DFT results

r2SCAN+rVV10 run on wurtzite GaN with P on 8.33% of the anion sites, stress-free, Ga48P4N44 cell (remark: not checked against measurements) finished: lattice parameter a = 3.232 Å, c lattice parameter = 5.266 Å
RPBE run on hexagonal SiC (P6_3mc), 6H-type stacking finished: lattice parameter a = 3.108 Å, unit-cell parameter c = 15.252 Å
DFT (PBEsol) run on perovskite SrZrO3 with 1 Mg for Zr and 2 La for Sr in 8 formula units, lowest arrangement found, stress-free, space group P1, pseudocubic axes a ≤ b ≤ c (remark: not checked against measurements) finished: lattice parameter a = 4.070 Å, b lattice parameter = 4.078 Å, unit cell parameter c = 4.078 Å, formula-unit volume = 67.66 Å^3, mean metal–anion–metal bridging angle between octahedra = 153.1 °, maximum angular distortion of the unit cell from 90° = 0.8 °
DFT (PBEsol) run on wurtzite-type ZnS with magnesium substituted on 25% of the cation sites, no applied stress, one SQS realization with cell contents Zn36Mg12S48 (remark: not checked against measurements) finished: lattice parameter a = 3.840 Å, c lattice parameter = 6.271 Å
DFT (r2SCAN) run on layered hexagonal (held flat) AlN with Zn on 4.17% of the cation sites and Ge on 4.17% of the cation sites, stress-free, one quasi-random Al44Zn2Ge2N48 cell (remark: not checked against measurements) finished: lattice parameter a = 3.295 Å, c lattice parameter = 4.184 Å
DFT (r2SCAN) run on Ti-doped polar orthorhombic Hf0.5Zr0.5O2 (Pca2₁) with Ti on 12.5% of cation sites, (001) film, -2% biaxial strain, one Hf14Zr14Ti4O64 SQS (remark: not checked against measurements) finished: lattice parameter a = 5.161 Å, unit-cell parameter b = 4.909 Å, c lattice parameter = 5.106 Å
DFT (PBEsol) run on polar Pca2₁ phase of Hf0.5Zr0.5O2 with 3.12 cat.% Ge and 3.12 cat.% Ce, no applied stress, one SQS realization with cell contents Hf15Zr15GeCeO64 (remark: not checked against measurements) finished: lattice parameter a = 5.258 Å, unit-cell parameter b = 5.038 Å, c lattice parameter = 5.065 Å
DFT-LDA run on AlN:Ca,Hf (16.7 and 16.7 cat%, respectively), layered hexagonal structure with the layers fixed flat, epitaxially strained to the (0001) plane of the wurtzite phase at -1% biaxial strain, single Al32Ca8Hf8N48 SQS (remark: not checked against measurements) finished: lattice parameter a = 3.244 Å, c lattice parameter = 4.597 Å
DFT (r2SCAN) run on held-flat layered hexagonal Zn0.67Mg0.33O with S on the anion site at 8.33% occupancy, no applied stress, one SQS realization with cell contents Zn32Mg16O44S4 (remark: not checked against measurements) finished: lattice parameter a = 3.481 Å, c lattice parameter = 4.512 Å
DFT (PBEsol) run on layered hexagonal BeO doped with 25 cat% Zn, held flat, no applied stress, one SQS realization with cell contents Be36Zn12O48 (remark: not checked against measurements) finished: lattice parameter a = 2.854 Å, c lattice parameter = 4.964 Å
r2SCAN+rVV10 run on planar-constrained hexagonal h-Zn0.67Mg0.33O doped with Sc on 12.5% of cation sites and charge-balanced by 6.25% cation vacancies, no applied stress, one SQS realization with cell contents Zn23Mg16Sc6O48 (remark: not checked against measurements) finished: lattice parameter a = 3.486 Å, c lattice parameter = 4.331 Å
DFT (r2SCAN) run on Sr/Ge co-doped rocksalt AlN with 4.17% Sr and 4.17% Ge on the cation sites, no applied stress, one SQS realization with cell contents Al44Sr2Ge2N48 (remark: not checked against measurements) finished: lattice parameter a = 4.110 Å
r2SCAN+rVV10 run on AlN:Ca,Hf (8.33 and 8.33 cat%, respectively), layered hexagonal structure with the layers fixed flat, epitaxially strained to the (0001) plane of the wurtzite phase at 0% biaxial strain, single Al40Ca4Hf4N48 SQS (remark: not checked against measurements) finished: lattice parameter a = 3.203 Å, c lattice parameter = 4.541 Å
DFT (r2SCAN) run on layered hexagonal (held flat) Al0.75Sc0.25N with Hf on 6.25% of the cation sites and compensating vacancies on 2.08% of the cation sites, clamped to the wurtzite phase's (0001) plane at +2% biaxial strain, one quasi-random Al32Sc12Hf3N48 cell (remark: not checked against measurements) finished: lattice parameter a = 3.342 Å, c lattice parameter = 4.416 Å
DFT-LDA run on Ba-substituted perovskite SrTiO3 (4 Ba on Sr sites per 8 formula units), one quasi-random cell, (110) film clamped to the lattice of SrRuO3, space group Ama2, pseudocubic axes a ≤ b (remark: not checked against measurements; functionals give different space groups; for one orientation of the dopants) finished: lattice parameter a = 3.896 Å, b lattice parameter = 3.896 Å, unit cell parameter c = 3.864 Å, formula-unit volume = 58.64 Å^3, mean metal–anion–metal bridging angle between octahedra = 176.2 °, maximum angular distortion of the unit cell from 90° = 0.9 °
r2SCAN+rVV10 run on perovskite CaTiO3 where K substitutes for 1 Ca and Ta substitutes for 1 Ti, per 8 formula units, one special quasirandom structure, stress-free, space group P1, pseudo-cubic axes ordered a ≤ b ≤ c (remark: not checked against measurements) finished: lattice parameter a = 3.830 Å, b lattice parameter = 3.831 Å, unit cell parameter c = 3.843 Å, formula-unit volume = 56.40 Å^3
DFT-LDA run on rock salt Al0.67Sc0.33N with Zn on 8.33% of the cation sites and O on 8.33% of the anion sites, stress-free, one quasi-random Al28Sc16Zn4N44O4 cell (remark: not checked against measurements) finished: lattice parameter a = 4.196 Å
r2SCAN+rVV10 run on a (110) superlattice of rock-salt MgO and ZnO, 2 and 1 cation planes in turn, stress-free, space group Immm, pseudocubic axes a ≤ b (remark: not checked against measurements) finished: lattice parameter a = 4.214 Å, b lattice parameter = 4.214 Å, unit cell parameter c = 4.208 Å, formula-unit volume = 18.68 Å^3, maximum angular distortion of the unit cell from 90° = 0.1 °
DFT (r2SCAN) run on polar Pca2₁ phase of Hf0.5Zr0.5O2 with 9.38 cat.% La and 9.38 cat.% V, no applied stress, one SQS realization with cell contents Hf13Zr13La3V3O64 (remark: not checked against measurements; the polar phase is strongly distorted) finished: lattice parameter a = 5.425 Å, unit-cell parameter b = 5.082 Å, c lattice parameter = 5.133 Å
r2SCAN+rVV10 run on polar Pca2₁ phase of Hf0.5Zr0.5O2 with 3.12 cat.% Ba and 3.12 cat.% W, no applied stress, one SQS realization with cell contents Hf15Zr15BaWO64 (remark: not checked against measurements) finished: lattice parameter a = 5.275 Å, unit-cell parameter b = 5.066 Å, c lattice parameter = 5.091 Å
DFT (r2SCAN) run on beryllium and silicon co-doped zinc blende AlN, 8.33 at.% Be and 8.33 at.% Si on the cation sublattice, no applied stress, one SQS realization with cell contents Al40Be4Si4N48 (remark: not checked against measurements) finished: lattice parameter a = 4.324 Å
DFT-LDA run on rock salt AlN with Ca on 4.17% of the cation sites and Sn on 4.17% of the cation sites, stress-free, one quasi-random Al44Ca2Sn2N48 cell (remark: not checked against measurements) finished: lattice parameter a = 4.078 Å
r2SCAN+rVV10 run on polar Pca2₁ HfO2 with anion-site C at 1.56% and charge-compensating O vacancies at 1.56% of the O sites, variable-cell relaxation to zero stress, Hf32CO62 supercell (remark: not checked against measurements) finished: lattice parameter a = 5.210 Å, unit-cell parameter b = 5.038 Å, c lattice parameter = 5.064 Å
r2SCAN+rVV10 run on planar-constrained hexagonal h-Zn0.67Mg0.33O doped with Zr on 4.17% of cation sites and charge-balanced by 4.17% cation vacancies, no applied stress, one SQS realization with cell contents Zn28Mg16Zr2O48 (remark: not checked against measurements) finished: lattice parameter a = 3.449 Å, c lattice parameter = 4.371 Å
DFT-LDA run on 8-formula-unit BaTiO3 perovskite supercell with 1 Mg substituted for Ti and 2 La for Ba, lowest-total-energy arrangement found, relaxed lattice and positions, Amm2, c ≥ b ≥ a in pseudocubic axes (remark: not checked against measurements) finished: lattice parameter a = 3.915 Å, b lattice parameter = 3.938 Å, unit cell parameter c = 3.938 Å, formula-unit volume = 60.73 Å^3, mean metal–anion–metal bridging angle between octahedra = 174.2 °, maximum angular distortion of the unit cell from 90° = 0.2 °
DFT-LDA run on (Ti, C)-codoped AlN in the layered hexagonal structure (buckling fixed at zero, 2.08% cation and 2.08% anion substitution, respectively), no applied stress, one SQS realization with cell contents Al47TiCN47 (remark: not checked against measurements) finished: lattice parameter a = 3.282 Å, c lattice parameter = 4.112 Å
DFT-LDA run on layered hexagonal (held flat) Al0.75Sc0.25N with Zr on 6.25% of the cation sites and compensating vacancies on 2.08% of the cation sites, clamped to the wurtzite phase's (0001) plane at +2% biaxial strain, one quasi-random Al32Sc12Zr3N48 cell (remark: not checked against measurements) finished: lattice parameter a = 3.325 Å, c lattice parameter = 4.344 Å
DFT (r2SCAN) run on layered hexagonal (held flat) Al0.67Sc0.33N with Zn on 2.08% of the cation sites and Hf on 2.08% of the cation sites, stress-free, one quasi-random Al30Sc16HfZnN48 cell (remark: not checked against measurements) finished: lattice parameter a = 3.444 Å, c lattice parameter = 4.315 Å
DFT-LDA run on GaN:Ca,Nb (25 and 12.5 cat%, respectively), layered hexagonal structure with the layers fixed flat, no applied stress, one SQS realization with cell contents Ga30Ca12Nb6N48 (remark: not checked against measurements) finished: lattice parameter a = 3.514 Å, c lattice parameter = 4.547 Å
DFT (r2SCAN) run on orthorhombic CaNiIn4 (Cmcm) finished: lattice parameter a = 4.4065 Å, b-axis lattice constant = 16.6462 Å, unit-cell parameter c = 7.3247 Å; vs experimental value: a = 4.401, b = 16.549, c = 7.294 Å (diffraction, on the paper's own axes)
DFT (PBEsol) run on rock salt Zn0.67Mg0.33O with Se on 4.17% of the anion sites, no applied stress, one SQS realization with cell contents Zn32Mg16O46Se2 (remark: not checked against measurements) finished: lattice parameter a = 4.306 Å
DFT (PBEsol) run on rutile-type TiO2 with 1 La and 1 P substituted on the Ti sublattice per 16-formula-unit cell, lowest-energy config. found, stress = 0, SG P1, ideal rutile axes, a ≤ b (remark: not checked against measurements; the rutile cell is partly reconstructed; the rutile cell can't hold a distortion that may lower it) finished: lattice parameter a = 4.635 Å, b lattice parameter = 4.700 Å, unit cell parameter c = 2.998 Å, formula-unit volume = 32.64 Å^3, maximum angular distortion of the unit cell from 90° = 1.6 °